{"formula": "orthorhombic-II hafnia", "case": "+1% biaxial strain in the (010) plane", "xc": "HSE06@PBE", "calculated band gap [eV]": 5.00, "observed": "unstrained HfO2 (monoclinic, P21/c): band gap = 5.8 eV"}
{"formula": "westerveldite (iron arsenide)", "xc": "MACE-MPA-0 (machine-learned potential)", "cell volume per atom [Å³/atom]": 13.2, "observed": "volume = 13.81 Å³/atom (diffraction)"}
{"formula": "kotulskite (palladium monotelluride)", "sg": "P63/mmc", "xc": "WC", "formation energy per atom [eV atom⁻¹]": -0.38, "observed": "formation enthalpy = -0.195 eV/atom (kotulskite, 298.15 K)"}
{"formula": "Zr3Ag4Ge2", "sg": "P-62m", "case": "-2% biaxial strain in the (0001) plane", "xc": "PBE", "a [angstrom]": 6.804, "c-axis lattice parameter [angstrom]": 4.190, "density [g/cm^3]": 8.406, "⟨dNN⟩ [angstrom]": 2.697, "shortest Ge–neighbor distance in the first coordination shell [angstrom]": 2.583, "maximum distance from Ge to its first-shell neighbors [angstrom]": 2.919}
{"formula": "zinc silicon nitride", "sg": "R3m", "case": "+0.8% biaxial strain in the (0001) plane", "xc": "PBE+D3(BJ)", "εzz (z normal to the (0001) plane) [%]": -0.391}
{"formula": "Cu3S2Se", "sg": "P-6m2", "xc": "SevenNet-l3i5 (machine-learned potential)", "remark": "without LO-TO splitting", "highest optical phonon frequency at Γ [cm⁻¹]": 348}
{"formula": "ScGe2SbTe5", "sg": "P3m1", "case": "+1.2% biaxial strain in the (0001) plane", "xc": "LDA", "cell volume per atom [Å³/atom]": 28.4}
{"formula": "Fe9PtPd2", "sg": "Cmmm", "case": "+5.4% shear strain between [100] and [010]", "xc": "PBEsol", "⟨dNN⟩ [angstrom]": 2.563, "shortest Pt–neighbor distance in the first coordination shell [angstrom]": 2.570, "maximum distance from Pt to its first-shell neighbors [angstrom]": 2.638}
{"formula": "Cu3Au-type Ni3Mn", "xc": "SevenNet-0 (machine-learned potential)", "GH [GPa]": 59.24, "polycrystalline Young's modulus (Hill) [GPa]": 160.2, "elastic stiffness constant C11 [GPa]": 240.2, "elastic stiffness constant C12 [GPa]": 151.3, "elastic stiffness constant C44 [GPa]": 71.80, "Poisson's ratio from the Hill-averaged bulk and shear moduli": 0.352}
{"formula": "orthorhombic Ag8SnSe6", "case": "-1.5% biaxial strain in the (001) plane", "xc": "PBE", "cell volume per atom [Å³/atom]": 23.9, "observed": "unstrained Ag8SnSe6 (Pmn21): volume = 22.80 Å³/atom (diffraction)"}
{"formula": "CdSb", "sg": "Pbca", "case": "-1% biaxial strain in the (010) plane", "xc": "PBE", "maximum distance from Sb to its first-shell neighbors [angstrom]": 3.155, "εzz (z normal to the (010) plane) [%]": 0.828}
{"formula": "CrMoN2", "sg": "P4/mmm", "xc": "PBE", "remark": "doubtful", "compression modulus [GPa]": 274}
{"formula": "Li2CdGeSe4", "sg": "I-42m", "xc": "PBE", "elastic stiffness constant C33 [GPa]": 39.83, "elastic stiffness constant C44 [GPa]": 16.43, "Poisson's ratio from the Hill-averaged bulk and shear moduli": 0.311, "polycrystalline longitudinal elastic wave velocity vl [km/s]": 3.528, "polycrystalline transverse sound velocity [km/s]": 1.849, "elastic-constant Debye temperature TD [K]": 210.0}
{"formula": "BaAl2HfO6", "sg": "P4/mmm", "case": "at 10 GPa", "xc": "PBEsol", "lowest q = 0 optical phonon frequency ν_opt (minus sign if imaginary) [cm⁻¹]": -210.2}
{"formula": "TiMoS2Te2", "sg": "P-6m2", "case": "+0.75% biaxial strain in the (0001) plane", "xc": "PBE+D3(BJ)", "calculated band gap [eV]": 0.00}
{"formula": "Au4InSn", "sg": "R3", "xc": "PET-OMAD-S (machine-learned potential)", "remark": "without LO-TO splitting", "highest optical phonon frequency at Γ [cm⁻¹]": 180}